Relaxed structures from a DFT study of Er on Bi's site in Bi2Te3 (R-3m)

They can include metastable forms and reference structures, such as a clean host or a free molecule. Learned potentials proposed many of the starting structures, and made any amorphous part.

A periodic cell (Bi19ErTe30), relaxed in r2SCAN+rVV10:
50
Lattice="-10.9873 3.8061 0 -2.1975 6.3435 -10.4599 -2.1975 -8.8809 -10.4599" pbc="T T T"
Bi -13.188 -0.006 -18.872
Bi -8.792 -0.013 -18.872
Te -13.211 2.508 -17.17
Te -11.003 -1.3 -17.141
Te -6.615 -1.303 -17.116
Te -13.176 -2.496 -14.257
Te -8.769 -2.491 -14.271
Te -4.362 -2.477 -14.282
Te -6.568 1.328 -14.268
Te -10.984 1.285 -14.194
Te -13.139 5.114 -14.201
Te -8.782 5.124 -14.221
Bi -6.579 -3.793 -12.553
Bi -10.987 -3.79 -12.514
Bi -13.187 -0.008 -12.525
Bi -8.807 0.028 -12.542
Bi -4.396 0.023 -12.521
Bi -6.588 3.818 -12.491
Bi -10.954 3.862 -12.481
Bi -13.183 7.636 -12.496
Te -8.785 -5.059 -10.476
Te -10.992 -1.256 -10.475
Te -6.598 6.329 -10.454
Te -4.423 -5.009 -10.44
Te -6.537 -1.304 -10.444
Te -2.241 -1.249 -10.399
Te -8.768 2.532 -10.433
Te -4.397 2.528 -10.442
Te -10.993 6.342 -10.45
Er -4.395 -2.532 -8.577
Bi -2.207 -6.346 -8.42
Bi -8.764 -2.548 -8.417
Bi -11.013 1.248 -8.386
Bi -6.579 1.237 -8.357
Bi -8.799 5.044 -8.396
Bi -4.397 5.062 -8.393
Bi -2.226 1.237 -8.344
Te -6.528 -3.814 -6.809
Te -2.295 -3.813 -6.768
Te -4.41 -0.12 -6.67
Te -2.202 3.788 -6.652
Te -8.816 -0.058 -6.648
Te -11.006 3.752 -6.629
Te -6.614 3.757 -6.646
Te -2.186 -1.234 -3.817
Te -8.768 2.578 -3.795
Te -4.378 2.577 -3.829
Bi -2.211 1.261 -2.089
Bi -6.584 1.305 -2.043
Te -0.014 0.008 -0.012

A periodic cell (Bi19ErTe30, charge +2), relaxed in r2SCAN+rVV10:
50
Lattice="-10.9873 3.8061 0 -2.1975 6.3435 -10.4599 -2.1975 -8.8809 -10.4599" pbc="T T T"
Bi -8.723 -0.093 -18.937
Bi -13.184 0.008 -18.855
Te -6.684 -1.44 -17.099
Te -10.952 -1.224 -17.112
Te -13.251 2.539 -17.126
Te -13.151 -2.515 -14.293
Te -4.405 -2.471 -14.303
Te -10.927 1.34 -14.291
Te -13.211 5.145 -14.271
Te -8.807 -2.508 -14.244
Te -6.643 1.201 -14.038
Bi -13.235 0.037 -12.69
Bi -10.934 3.913 -12.583
Bi -10.989 -3.834 -12.495
Bi -6.604 -3.828 -12.543
Bi -8.917 -0.023 -12.49
Bi -4.375 0.017 -12.451
Bi -6.535 3.845 -12.52
Bi -13.167 7.61 -12.488
Te -8.77 -5.067 -10.456
Te -4.37 -4.991 -10.504
Te -6.625 -1.283 -10.452
Te -4.393 2.521 -10.46
Te -10.952 6.364 -10.457
Te -13.09 2.561 -10.45
Te -8.84 2.554 -10.369
Te -6.597 6.324 -10.438
Te -2.233 6.335 -10.426
Te -11.066 -1.304 -10.302
Er -4.364 -2.321 -8.834
Bi -8.97 -2.442 -8.517
Bi -10.868 1.418 -8.45
Bi -2.355 -6.491 -8.4
Bi -2.181 1.287 -8.364
Bi -4.402 4.978 -8.368
Bi -6.553 1.264 -8.332
Bi -8.771 5.122 -8.34
Te -5.828 -3.933 -6.713
Te -4.363 -0.075 -6.728
Te -8.81 -0.026 -6.658
Te -3 -3.956 -6.625
Te -10.992 3.804 -6.614
Te -6.618 3.754 -6.604
Te -2.187 3.782 -6.622
Te -6.537 -1.205 -3.822
Te -2.167 -1.248 -3.807
Te -8.771 2.579 -3.788
Te -4.364 2.567 -3.836
Bi -2.193 1.298 -2.104
Bi -6.584 1.302 -2.039

A periodic cell (Bi37ErTe57), relaxed in r2SCAN+rVV10:
95
Lattice="-4.3949 10.1496 -10.4599 -15.3822 3.8061 0 -4.3949 12.687 10.4599" pbc="T T T"
Te -4.397 10.149 -10.456
Bi -17.594 12.679 -8.43
Bi -13.196 12.679 -8.437
Bi -8.802 12.683 -8.436
Te -4.397 7.606 -6.733
Te -15.38 11.417 -6.734
Te -10.985 11.418 -6.735
Te -6.595 11.411 -6.737
Te -17.582 15.22 -6.74
Te -13.187 15.21 -6.75
Te -8.787 15.216 -6.727
Te -13.183 17.766 -3.769
Te -10.988 6.358 -3.719
Te -6.591 6.358 -3.721
Te -17.578 10.165 -3.719
Te -13.185 10.17 -3.714
Te -8.788 10.162 -3.723
Te -4.395 10.173 -3.727
Te -15.377 13.971 -3.709
Te -10.98 13.968 -3.71
Te -6.586 13.976 -3.719
Te -17.576 17.775 -3.701
Te -8.778 17.768 -3.71
Bi -13.178 5.08 -2.029
Bi -8.782 5.084 -2.019
Bi -4.385 5.074 -2.03
Bi -15.369 8.886 -2.019
Bi -10.979 8.893 -2.018
Bi -6.585 8.895 -2.038
Bi -17.559 12.696 -2.04
Bi -13.169 12.695 -2
Bi -8.792 12.71 -2.036
Bi -19.768 16.521 -2.034
Bi -15.353 16.514 -2.009
Bi -10.975 16.515 -2.015
Bi -6.573 16.508 -2.004
Bi -17.569 20.317 -2.003
Bi -13.171 20.299 -2.027
Bi -8.78 20.308 -2.021
Te -10.989 3.807 0.001
Te -6.591 3.815 0.003
Te -2.2 3.816 0.001
Te -13.186 7.614 -0.003
Te -8.784 7.617 0.004
Te -4.4 7.677 0.033
Te -15.387 11.429 0
Te -10.973 11.418 0.006
Te -6.548 11.388 0.038
Te -17.621 15.207 0.045
Te -13.173 15.223 0.015
Te -8.79 15.223 0.009
Te -19.773 19.028 0.02
Te -15.377 19.039 0.022
Te -10.989 19.029 0.009
Te -21.975 22.838 0.009
Te -17.578 22.833 0.013
Te -13.186 22.83 0.002
Er -4.409 10.144 1.862
Bi -15.398 6.335 2.023
Bi -11.002 6.336 2.018
Bi -13.2 10.147 2.018
Bi -17.596 10.163 2.038
Bi -10.994 13.942 2.035
Bi -13.204 17.743 2.035
Bi -8.806 17.749 2.034
Bi -19.789 21.56 2.038
Bi -15.391 21.558 2.039
Bi -11.005 21.556 2.03
Bi -6.603 6.354 2.052
Bi -8.781 10.129 2.055
Bi -15.403 13.935 2.057
Bi -6.585 13.936 2.063
Bi -17.607 17.754 2.074
Te -15.389 8.877 3.712
Te -11 8.879 3.708
Te -6.53 8.904 3.704
Te -17.654 12.722 3.654
Te -13.181 12.672 3.732
Te -8.791 12.674 3.743
Te -19.777 16.4 3.673
Te -15.383 16.479 3.747
Te -10.988 16.477 3.734
Te -6.596 16.485 3.736
Te -17.579 20.303 3.744
Te -13.184 20.283 3.734
Te -10.985 11.424 6.749
Te -6.592 11.437 6.747
Te -17.582 15.226 6.738
Te -13.185 15.231 6.746
Te -8.795 15.246 6.75
Te -19.782 19.041 6.741
Te -15.376 11.422 6.753
Bi -15.375 13.961 8.439
Bi -10.982 13.962 8.45
Bi -6.578 13.968 8.448

A periodic cell (Bi37ErTe57), relaxed in r2SCAN+rVV10:
95
Lattice="-4.3949 10.1496 -10.4599 -15.3822 3.8061 0 -4.3949 12.687 10.4599" pbc="T T T"
Te -4.395 10.149 -10.456
Bi -17.585 12.685 -8.411
Bi -13.19 12.689 -8.415
Bi -8.796 12.691 -8.418
Te -4.4 7.614 -6.697
Te -15.385 11.425 -6.692
Te -10.989 11.423 -6.7
Te -6.597 11.422 -6.699
Te -17.584 15.228 -6.699
Te -13.189 15.229 -6.701
Te -8.792 15.228 -6.69
Te -10.982 6.346 -3.757
Te -6.591 6.35 -3.753
Te -17.574 10.159 -3.755
Te -13.18 10.156 -3.751
Te -8.786 10.151 -3.757
Te -4.391 10.157 -3.763
Te -6.584 13.962 -3.754
Te -8.789 17.759 -3.751
Te -15.376 13.96 -3.748
Te -10.976 13.956 -3.749
Te -17.573 17.763 -3.745
Te -13.19 17.754 -3.741
Bi -6.593 8.888 -2.051
Bi -17.566 12.692 -2.052
Bi -8.799 12.702 -2.051
Bi -13.183 5.077 -2.045
Bi -8.79 5.076 -2.032
Bi -4.391 5.065 -2.048
Bi -15.375 8.881 -2.033
Bi -10.985 8.883 -2.033
Bi -13.178 12.685 -2.016
Bi -19.772 16.509 -2.048
Bi -15.355 16.509 -2.037
Bi -10.977 16.498 -2.017
Bi -6.586 16.504 -2.027
Bi -17.577 20.307 -2.022
Bi -13.185 20.303 -2.028
Bi -8.788 20.301 -2.039
Te -10.988 3.808 0.004
Te -6.592 3.811 0.003
Te -2.2 3.812 0.003
Te -13.185 7.614 0
Te -8.787 7.614 0.004
Te -4.396 7.674 0.036
Te -15.384 11.427 0.002
Te -10.979 11.419 0.002
Te -6.547 11.394 0.04
Te -17.629 15.201 0.044
Te -13.183 15.225 0.011
Te -8.788 15.221 0.008
Te -19.777 19.031 0.015
Te -15.381 19.029 0.015
Te -10.988 19.03 0.009
Te -21.973 22.838 0.006
Te -17.579 22.837 0.01
Te -13.185 22.838 0.007
Er -4.401 10.151 1.876
Bi -15.391 6.343 2.043
Bi -10.993 6.344 2.04
Bi -13.188 10.15 2.042
Bi -10.989 13.949 2.049
Bi -13.196 17.755 2.05
Bi -8.798 17.757 2.047
Bi -15.386 21.563 2.049
Bi -10.996 21.565 2.048
Bi -6.596 6.362 2.063
Bi -8.774 10.136 2.067
Bi -17.586 10.168 2.061
Bi -15.4 13.944 2.067
Bi -6.58 13.944 2.072
Bi -17.598 17.757 2.074
Bi -19.784 21.566 2.054
Te -6.53 8.918 3.693
Te -17.649 12.726 3.689
Te -19.778 16.416 3.694
Te -15.386 8.883 3.758
Te -10.991 8.883 3.759
Te -13.187 12.685 3.765
Te -8.791 12.683 3.775
Te -15.387 16.49 3.777
Te -10.989 16.491 3.766
Te -6.6 16.495 3.768
Te -17.581 20.307 3.773
Te -13.188 20.3 3.769
Te -15.373 11.415 6.713
Te -10.985 11.418 6.712
Te -6.594 11.415 6.708
Te -17.579 15.221 6.701
Te -13.179 15.223 6.709
Te -8.788 15.237 6.715
Te -19.777 19.038 6.71
Bi -15.382 13.957 8.42
Bi -10.989 13.958 8.437
Bi -6.582 13.956 8.432

A periodic cell (Bi19ErTe30), relaxed in HSE06:
50
Lattice="-10.9873 3.8061 0 -2.1975 6.3435 -10.4599 -2.1975 -8.8809 -10.4599" pbc="T T T"
Bi -13.187 -0.004 -18.876
Bi -8.795 -0.012 -18.877
Te -11.005 -1.297 -17.164
Te -13.204 2.511 -17.182
Te -6.612 -1.3 -17.149
Te -13.175 -2.501 -14.235
Te -8.775 -2.492 -14.247
Te -4.366 -2.48 -14.248
Te -10.987 1.294 -14.193
Te -6.576 1.318 -14.239
Te -13.145 5.11 -14.194
Te -8.776 5.116 -14.206
Bi -10.985 -3.789 -12.504
Bi -6.585 -3.789 -12.543
Bi -13.181 -0.009 -12.523
Bi -8.822 0.031 -12.544
Bi -4.394 0.03 -12.513
Bi -6.591 3.815 -12.478
Bi -10.95 3.872 -12.485
Bi -13.183 7.63 -12.485
Te -8.788 -5.062 -10.478
Te -10.993 -1.257 -10.478
Te -10.989 6.342 -10.456
Te -6.597 6.33 -10.46
Te -4.42 -5.025 -10.449
Te -6.545 -1.293 -10.444
Te -2.23 -1.249 -10.405
Te -8.771 2.533 -10.441
Te -4.395 2.533 -10.442
Er -4.395 -2.546 -8.576
Bi -2.199 -6.346 -8.425
Bi -8.77 -2.548 -8.423
Bi -11.006 1.244 -8.396
Bi -6.578 1.245 -8.366
Bi -2.221 1.241 -8.356
Bi -8.797 5.043 -8.408
Bi -4.396 5.06 -8.401
Te -6.572 -3.828 -6.796
Te -2.248 -3.83 -6.762
Te -8.808 -0.053 -6.676
Te -4.405 -0.082 -6.69
Te -11.004 3.755 -6.663
Te -6.613 3.766 -6.672
Te -2.203 3.794 -6.677
Te -2.186 -1.239 -3.782
Te -8.775 2.575 -3.763
Te -4.382 2.575 -3.795
Bi -2.211 1.253 -2.088
Bi -6.589 1.303 -2.034
Te -0.013 0.005 -0.014

A periodic cell (Bi19ErTe30, charge +2), relaxed in HSE06:
50
Lattice="-10.9873 3.8061 0 -2.1975 6.3435 -10.4599 -2.1975 -8.8809 -10.4599" pbc="T T T"
Bi -8.719 -0.11 -18.941
Bi -13.183 0.003 -18.864
Te -13.266 2.529 -17.157
Te -6.684 -1.451 -17.13
Te -10.95 -1.226 -17.139
Te -13.154 -2.518 -14.272
Te -4.399 -2.474 -14.277
Te -10.944 1.328 -14.252
Te -8.804 -2.51 -14.222
Te -13.197 5.147 -14.227
Te -6.638 1.209 -14.007
Bi -13.25 0.033 -12.683
Bi -10.931 3.915 -12.586
Bi -10.986 -3.834 -12.491
Bi -6.603 -3.827 -12.533
Bi -8.918 -0.021 -12.5
Bi -6.53 3.855 -12.52
Bi -13.166 7.612 -12.479
Bi -4.376 0.019 -12.44
Te -8.769 -5.065 -10.456
Te -4.372 -5.003 -10.5
Te -6.636 -1.274 -10.46
Te -4.395 2.518 -10.462
Te -13.08 2.568 -10.457
Te -10.953 6.363 -10.464
Te -8.845 2.555 -10.366
Te -6.599 6.328 -10.441
Te -2.229 6.335 -10.428
Te -11.063 -1.303 -10.294
Er -4.362 -2.327 -8.849
Bi -9.002 -2.427 -8.529
Bi -10.839 1.448 -8.47
Bi -2.361 -6.509 -8.409
Bi -2.186 1.284 -8.366
Bi -4.4 4.973 -8.371
Bi -6.541 1.262 -8.334
Bi -8.764 5.128 -8.344
Te -5.8 -3.973 -6.725
Te -4.364 -0.067 -6.736
Te -8.807 -0.013 -6.691
Te -3.022 -3.993 -6.647
Te -10.985 3.819 -6.638
Te -6.62 3.758 -6.628
Te -2.186 3.784 -6.648
Te -6.537 -1.19 -3.787
Te -2.171 -1.243 -3.773
Te -8.777 2.585 -3.763
Te -4.364 2.575 -3.812
Bi -2.197 1.304 -2.105
Bi -6.588 1.314 -2.031

A periodic cell (Bi19ErTe30), relaxed in DD-RSH-CAM:
50
Lattice="-10.9873 3.8061 0 -2.1975 6.3435 -10.4599 -2.1975 -8.8809 -10.4599" pbc="T T T"
Bi -13.188 -0.004 -18.866
Bi -8.796 -0.014 -18.868
Te -13.206 2.508 -17.158
Te -11.006 -1.3 -17.136
Te -6.614 -1.303 -17.12
Te -13.172 -2.5 -14.263
Te -8.77 -2.489 -14.275
Te -4.364 -2.477 -14.278
Te -6.573 1.324 -14.269
Te -10.987 1.296 -14.216
Te -13.14 5.111 -14.216
Te -8.773 5.122 -14.232
Bi -6.583 -3.792 -12.554
Bi -8.82 0.033 -12.556
Bi -10.984 -3.789 -12.515
Bi -13.181 -0.01 -12.535
Bi -4.394 0.03 -12.525
Bi -6.59 3.815 -12.489
Bi -10.946 3.87 -12.495
Bi -13.183 7.63 -12.496
Te -8.788 -5.061 -10.477
Te -4.421 -5.026 -10.45
Te -10.992 -1.257 -10.478
Te -10.99 6.342 -10.455
Te -6.598 6.33 -10.459
Te -6.548 -1.293 -10.448
Te -2.228 -1.246 -10.407
Te -8.771 2.532 -10.438
Te -4.395 2.532 -10.441
Er -4.397 -2.543 -8.564
Bi -2.202 -6.346 -8.415
Bi -8.77 -2.547 -8.413
Bi -11.008 1.244 -8.384
Bi -6.579 1.243 -8.355
Bi -8.798 5.044 -8.397
Bi -4.398 5.06 -8.39
Bi -2.222 1.242 -8.344
Te -6.57 -3.833 -6.772
Te -2.256 -3.831 -6.735
Te -4.406 -0.087 -6.656
Te -8.811 -0.057 -6.646
Te -11.005 3.752 -6.633
Te -6.616 3.761 -6.644
Te -2.205 3.793 -6.648
Te -2.185 -1.239 -3.813
Te -8.772 2.578 -3.792
Te -4.38 2.577 -3.826
Bi -2.21 1.254 -2.099
Bi -6.586 1.304 -2.044
Te -0.014 0.005 -0.014

A periodic cell (Bi19ErTe30, charge +2), relaxed in DD-RSH-CAM:
50
Lattice="-10.9873 3.8061 0 -2.1975 6.3435 -10.4599 -2.1975 -8.8809 -10.4599" pbc="T T T"
Bi -8.721 -0.101 -18.937
Bi -13.183 0.001 -18.852
Te -6.687 -1.436 -17.1
Te -10.945 -1.228 -17.118
Te -13.263 2.526 -17.136
Te -13.15 -2.514 -14.301
Te -4.396 -2.474 -14.305
Te -10.95 1.335 -14.274
Te -8.801 -2.505 -14.242
Te -13.194 5.152 -14.242
Te -6.645 1.209 -14.039
Bi -13.245 0.028 -12.693
Bi -10.915 3.914 -12.601
Bi -10.988 -3.833 -12.503
Bi -6.598 -3.831 -12.548
Bi -8.925 -0.014 -12.507
Bi -4.379 0.017 -12.456
Bi -6.538 3.847 -12.526
Bi -13.169 7.62 -12.492
Te -8.771 -5.067 -10.458
Te -4.37 -5.004 -10.505
Te -6.647 -1.27 -10.471
Te -4.394 2.522 -10.46
Te -13.066 2.573 -10.466
Te -10.954 6.359 -10.464
Te -8.847 2.556 -10.369
Te -6.598 6.328 -10.439
Te -2.231 6.338 -10.425
Te -11.065 -1.308 -10.297
Er -4.364 -2.321 -8.837
Bi -8.979 -2.44 -8.514
Bi -10.859 1.428 -8.451
Bi -2.359 -6.5 -8.399
Bi -2.184 1.283 -8.353
Bi -4.403 4.981 -8.358
Bi -6.55 1.263 -8.327
Bi -8.771 5.12 -8.335
Te -5.807 -3.978 -6.696
Te -4.368 -0.063 -6.703
Te -8.809 -0.025 -6.664
Te -3.012 -3.992 -6.617
Te -10.99 3.804 -6.608
Te -6.623 3.753 -6.6
Te -2.187 3.782 -6.618
Te -6.529 -1.178 -3.811
Te -2.171 -1.238 -3.797
Te -8.773 2.585 -3.789
Te -4.361 2.571 -3.84
Bi -2.193 1.303 -2.115
Bi -6.585 1.315 -2.044
